| Crystal | Symmetry | Case | Functional | Remark | Maximum zone-center phonon frequency (no LO-TO splitting) [cm^-1] | measured |
|---|---|---|---|---|---|---|
| trigonal ordered In₀.₅Al₀.₅P | P3m1, No. 156 | - | GFN1-xTB (tight binding) | without LO-TO splitting | 372 | - |
| L12 Cu₃Pt | - | +0.75% biaxial strain parallel to (111) | SevenNet-l3i5 (machine-learned potential) | without LO-TO splitting | 220 | - |
| ZB InP | - | at 4 GPa | LDA | without LO-TO splitting | 323 | InP (zincblende, F-43m) at ambient pressure: highest zone-centre phonon 308.2 cm⁻¹ (4.2 K, quoted from earlier work) |
| fluorite-type H₂La | Fm3̄m, No. 225 | +1% biaxial strain parallel to (001) | PBEsol | without LO-TO splitting | 956 | - |
| hexagonal ordered Mg₀.₅Zn₀.₅O | P6̄m2, No. 187 | -2% biaxial strain parallel to (0001) | PBEsol | without LO-TO splitting | 564 | - |
| B3 BeSe | - | at 8 GPa | PET-OMAD-S (machine-learned potential) | without LO-TO splitting | 575 | BeSe (F-43m): highest zone-centre phonon 501 cm⁻¹ (film, Raman scattering) |
| orthorhombic Pd₂V | Immm, No. 71 | - | PET-OMAD-S (machine-learned potential) | without LO-TO splitting | 234 | - |
| Heusler LiPd2Ge | Fm-3m | -3% uniaxial strain along [001], other dimensions held | PET-MAD-S 1.6 (machine-learned potential) | without LO-TO splitting | 418 | - |
| B2 LiMg | Pm3̄m, No. 221 | - | PET-OMAD-S (machine-learned potential) | without LO-TO splitting | 322 | - |
| tetragonal O₄PY | I4₁/amd, No. 141 | in the unit cell of YVO₄ | PBE | without LO-TO splitting | 940 | unstrained O4PY (I41/amd): highest zone-centre phonon 1058 cm⁻¹ (Raman) |
| trigonal GaIn₂P₃ | P3m1, No. 156 | - | PBEsol | without LO-TO splitting | 356 | - |
| rhombohedral AsBInN | R3m, No. 160 | in the unit cell of InBNP | PBEsol | without LO-TO splitting | 1000 | - |
| t-O₂Zr | - | +2% biaxial strain parallel to (001) | PBEsol | without LO-TO splitting | 629 | unstrained O2Zr (tetragonal, P42/nmc): highest zone-centre phonon 648 cm⁻¹ (powder, Raman spectroscopy) |
| pyrite-type AuSb₂ | - | - | PET-OMAD-S (machine-learned potential) | without LO-TO splitting | 158 | - |
| W3Nb2 | I4/mmm | - | r²SCAN | without LO-TO splitting | 254 | - |
| cubic AlRuTiW | F4̄3m, No. 216 | - | PET-OMAD-S (machine-learned potential) | without LO-TO splitting | 331 | - |